## tetragonal ordered ZnS0.5Se0.5 (P-4m2, no. 115)
DFT-PBE results
lowest q = 0 optical phonon frequency ν_opt (minus sign if imaginary): 79.25 cm-1
one-third of the trace of the high-frequency dielectric tensor: 6.612
mean long-wavelength refractive index: 2.571

## R-Nb2O5, (001) plane strained biaxially by +2%
DFT-PBE results
remark: doubtful: the pseudopotential, basis or grid may have caused an error
distance from Nb to its farthest first-shell neighbor: 2.245 angstrom
strain component in the direction normal to (001): -1.129 %

## GeSb2Se2Te2, two-dimensional structure, uniaxial ε = +0.75% along the shortest lattice translation
DFT-PBEsol results
E_strain: 0.238 meV atom⁻¹
σ2D (uniaxial, tensile positive): 0.642 N/m

## cubic ReTe2 (Pa-3, no. 205)
DFT-r2SCAN results
remark: doubtful: it includes the strain energy of another functional's geometry
energy relative to the 2H phase: 47.33 meV atom⁻¹

## monoclinic Co5NiRu (Cm, no. 8), uniaxial [010] strain of -1.2%
DFT-PBE results
distance from Ni to its farthest first-shell neighbor: 2.541 angstrom
mean ε_trans: 0.386 %

## triclinic AsCd4Cl2P (P1, no. 1)
LAK results
remark: doubtful: it includes the strain energy of another functional's geometry
heat of formation: -0.65 eV/atom

## monoclinic LiNbO3 (C2/m, no. 12), uniaxial [010] strain of +1.6%
PET-OMat-S (machine-learned potential) results
atomic volume: 13.2 A^3/atom
experimental value: unstrained LiNbO3 (R3c): volume 10.63 Å³/atom (293 K, diffraction)

## monoclinic ordered Ga0.25Al0.75N (Pm, no. 6), (010) plane strained biaxially by -2%
HSE06@PBE results
computed minimum vertical band gap: 5.046 eV
experimental value: Ga0.25Al0.75N (alloy, wurtzite, P63mc): band gap 5.25 eV (film, 300 K, deep-UV photoluminescence)